Computed values

EAM (force field) gives TaW₅Ti₂ (space group I4/mmm, tetragonal) a C44 of 128.5 GPa, a ν_VRH of 0.290, a longitudinal wave velocity of the polycrystalline aggregate of 4.998 km/s, an isotropic aggregate VS of 2.720 km/s and a Debye temperature from elastic constants of 355.1 K.
PET-MAD-S 1.6 (machine-learned potential) predicts that La₂SiO₅ (lanthanum monosilicate) (space group I4₁/amd, tetragonal) has a min. optical phonon freq. at Γ (imag. as negative) of -69.28 cm^-1.
DFT (PBEsol) predicts that K₂CoF₂Br₂ (space group C2/m, monoclinic) (+2% equibiaxial strain in (001)) has a V/N of 22 Å^3/atom.
HSE06 hybrid DFT predicts that ordered Hg₀.₃₇₅Mg₀.₆₂₅S₀.₆₂₅Se₀.₃₇₅ (space group P3m1, trigonal) has a theoretical energy band gap of 1.2 eV.
PBEsol+DMFT predicts that Zr₂Pd₄ZnAl (space group P3̄m1, trigonal) has a largest screened d-shell local moment in the paramagnetic phase of 0.018 Bohr magnetons, a largest instantaneous d-shell magnetic moment of 0.767 Bohr magnetons and a quasiparticle mass enhancement factor m*/mb of 1.006.
DFT-LDA predicts that ordered Hg₀.₇₅Zn₀.₂₅S₀.₂₅Te₀.₇₅ (space group R3m, rhombohedral) (+1.2% equibiaxial strain in (112̄0)) has a V/N of 30 Å^3/atom.
DFT-LDA predicts that LaRhAl₄Si₂ (space group P4/mmm, tetragonal) has an E_form of -0.7 eV atom⁻¹.
r2SCAN meta-GGA predicts that ordered Ba₀.₇₅Ca₀.₂₅Te (space group Cmmm, orthorhombic) (+2% equibiaxial strain in (001)) has a static dielectric constant ε0 of 14.
r2SCAN meta-GGA predicts that LaSeCl (space group Pnma, orthorhombic) has an E_form of -2.6 eV atom⁻¹.
SevenNet-l3i5 (machine-learned potential) gives Ba2C (space group P4/nmm) a V/N of 48 Å^3/atom.
HSE06 hybrid DFT gives Sc₂Ru₃Ir (space group R3̄m, rhombohedral) a min. optical phonon freq. at Γ (imag. as negative) of -35.11 cm^-1.
r2SCAN meta-GGA predicts that In2AlGaAs2Sb2 (space group Pm) (-1.5% biaxial strain in the (001) plane) has a strain energy per atom of 4.720 meV atom⁻¹ and an average in-plane normal stress (+ tensile, − compressive) of -1.784 GPa.
MACE-MPA-0 (machine-learned potential) predicts that ZnInGaTe₃S (space group P1, triclinic) has an isotropic aggregate VS of 1.825 km/s and a Debye temperature from elastic constants of 192.7 K.
DFT (PBEsol) gives MoCo (space group P4/mmm) (-1% biaxial strain in the (001) plane) (remark: without LO-TO splitting) an ω_max(Γ) of 243 cm^-1.
r2SCAN+D3(BJ)-ATM predicts that monoclinic calcium dicarbide-III has a V/N of 16 Å^3/atom. When CaC2 (P-1) is measured, the volume is 16.32 Å³/atom (diffraction).
DFT-LDA gives Ti₅S₄ (space group I4/m, tetragonal) a density of states within about 0.4 eV of the Fermi energy of 0.769 states/eV per atom.
r2SCAN+SOC gives Ca₃Cu₂Zn₂P₄ (space group P3̄m1, trigonal) an E_form of -0.9 eV atom⁻¹.
DFT (PBEsol) gives HfIn6 (space group Fm-3m) a density of states within about 0.2 eV of the Fermi energy of 0.448 states/eV per atom.
HSE06 hybrid DFT gives Ti3Si5 (space group P-62m) a density of states within about 0.2 eV of the Fermi energy of 0.321 states/eV per atom.
TASK gives ordered ZnS₀.₅Se₀.₅ (space group P3m1, trigonal) (+0.5% equibiaxial strain in (0001)) a theoretical minimum direct band gap of 3.143 eV.
DFT (PBEsol) predicts that ordered Ti₀.₅Zr₀.₅O₂ (space group Pmc2₁, orthorhombic) (remark: without LO-TO splitting) has an ω_max(Γ) of 968 cm^-1. In the lab, Ti0.5Zr0.5O2 (zirconium titanate, Zr/Ti disordered, Pbcn) shows a highest zone-centre phonon of 790 cm⁻¹ (powder, Raman spectroscopy).
DFT-LDA gives ordered AlP₀.₂₅As₀.₇₅ (space group P4̄m2, tetragonal) a bulk modulus of 79 GPa.
vdW-DF2 predicts that CuAgGe₄P₆ (space group Cm, monoclinic) has a V/N of 23 Å^3/atom.
r2SCAN meta-GGA gives Ca2BaTe3 (space group P-3m1) a mh* (harmonic average over directions) of 0.391 m0.
vdW-DF3-opt2 gives NiP₂ (nickel diphosphide) (space group Pnnm, orthorhombic) a density of states within about 0.2 eV of the Fermi energy of 0.247 states/eV per atom.
r2SCAN meta-GGA gives ordered Ba₀.₂₅Ca₀.₇₅S (space group Cmmm, orthorhombic) a mh* (harmonic average over directions) of 0.588 m0 and a maximum zone-centre phonon frequency ω_max of the modelled cell of 278.1 cm^-1.
r2SCAN meta-GGA predicts that ScPt₂Zn (space group I4/mmm, tetragonal) (-2.25% uniaxial deformation along [100], cell otherwise fixed) has a density of states within about 0.2 eV of the Fermi energy of 0.273 states/eV per atom, an avg. Fermi velocity vF of 7.854 10⁵ m/s, a strain energy per atom of 6.254 meV atom⁻¹ and a tension-positive uniaxial stress of -5.726 GPa.
MACE-MPA-0 (machine-learned potential) predicts that Co₄Ni₅ (space group I4/mmm, tetragonal) (remark: without LO-TO splitting) has an ω_max(Γ) of 248 cm^-1.
r2SCAN meta-GGA predicts that InBiO₄ (space group P2/c, monoclinic) has a min. optical phonon freq. at Γ (imag. as negative) of 105.5 cm^-1.
SOGGA predicts that gamma′-Ni3Al (space group Pm-3m) (+2.4% biaxial strain in the (110) plane) (remark: without LO-TO splitting) has an ω_max(Γ) of 351 cm^-1.
vdW-DF-cx predicts that K₄ZnSb₂ (space group R3̄m, rhombohedral) has a bulk modulus of 15 GPa.
r2SCAN meta-GGA gives Hf₂Nb₂VN₅ (space group P3m1, trigonal) an E_form of -1.3 eV atom⁻¹.